Computed values

r²SCAN gives Hf₂GeN₄ (Imma) a crystallographic density Dx of 9.453 g/cc, a ⟨dNN⟩ of 2.037 Å, a unit-cell edge length a of 6.051 Å, a b-axis lattice constant of 6.326 Å, a cell parameter along the c axis of 8.914 Å and an average nearest-neighbor distance around Ge (CN = 4) of 2.041 Å.

r²SCAN gives a Cl-on-S substitution (site 1 of 3) in BeCd₅S₃Se₃ (P3m1) (1 out of 12) (remark: doubtful) a substitution energy of 0.79 eV.

In the lab, GaTe (P63/mmc) shows a smallest direct gap of 1.45 eV (film, optical transmission). r²SCAN+D3(BJ) predicts that a sheet of hexagonal GaTe (P63/mmc) (4 layers) has a calculated E_gap of 0.62 eV.

GGA-PBEsol gives a neutral Hf-on-Co antisite defect (6-fold site) in hafnium cobalt germanide Hf₄Co₇Ge₆ (Im3̄m) (calculated in a cell of 34 atoms) an electronic density of states near the Fermi level (within about 0.4 eV) of 0.510 states/eV per atom.

PET-OMat-S (machine-learned potential) predicts that Sn2GeSi3N8 (Pm) has a heat of formation of -0.42 eV atom⁻¹.

As measured, RuO2 (P42/mnm) has a work function of 5.1 eV. r²SCAN predicts that the rutile ruthenium oxide(001) surface (4.6 Å slab) has an electron work function of 4.48 eV.

HSE gives a neutral Si vacancy (site 1 of 2) in Si4C3Ge (P63mc) (32-atom cell) (remark: doubtful: the moment doesn't fit the electron count, so bands are partly filled on this k-mesh) a calculated HOMO-LUMO gap of 0.000 eV, a total spin moment ms of the cell of 1 μB and a largest single-site spin moment (m_max) of 0.319 μB.

As measured, bulk ZrO2 (monoclinic, P21/c) has a smallest direct gap of 5.3 eV (electron energy loss spectroscopy). DFT-LDA gives the (010) face of baddeleyite (zirconium oxide) (7.8 Å slab) (remark: doubtful: the cell's symmetry or starting geometry may have kept it from a lower structure) a calculated direct band gap of 2.128 eV.